Calculated properties

Within HSE06, tetragonal Pb₅S₂SeTe₂ [I4mm] (ε_biax = +2% in the (110) plane) is found to have a calculated band-gap energy of 1.1 eV.

α-Bi₂O₃ [P2₁/c] (+2% uniaxial strain parallel to [100]) was studied in GW (G₀W₀@HSE06), where its calculated band-gap energy equals 3.4 eV. Experimentally, unstrained Bi2O3 (monoclinic alpha (JCPDS 71-2274), P21/c) has a band gap of 2.79 eV (powder, UV-vis diffuse reflectance).

cubic AlCo₄W [F4̄3m] was studied in HSE06, where its calculated band-gap energy equals 0.0 eV.

Within HSE06+D3, triclinic C₄H₂₀B₄Cl₂N₂O₆ [P1̄] is found to have a calculated band-gap energy of 5.4 eV.

Within r2SCAN, tetragonal Ag₆GeO₈S [I4₁/amd] (ε_biax = +0.5% in the (001) plane) is found to have a calculated band-gap energy of 0.0 eV.

Within PBEsol, orthorhombic AgSn [Cmcm] is found to have a calculated band-gap energy of 0.0 eV.

cubic OPt [Fm3̄m] was studied in SCAN, where its calculated band-gap energy equals 0.0 eV. When OPt (phase not stated) is measured, the band gap is 1.3 eV (anodic passive film on the metal).

rhombohedral perovskite KNbO₃ (ε_biax = -1.5% in the (112̄0) plane) was studied in r2SCAN, where its calculated band-gap energy equals 2.4 eV.

Within r2SCAN+SOC, hexagonal Al₂CuPtTi₂ [P6̄m2] (-2.4% uniaxial strain parallel to [11̄00]) is found to have a calculated band-gap energy of 0.0 eV.

MnP-type AsMo [Pnma] ((001) plane strained biaxially by +2%, remaining dimensions unchanged) was studied in LDA, where its calculated band-gap energy equals 0.0 eV.

L10 FePt was studied in LDA, where its calculated band-gap energy equals 0.0 eV.

monoclinic C₂I₄O₂Pt₂ [C2/c] was studied in optB88-vdW, where its calculated band-gap energy equals 1.5 eV.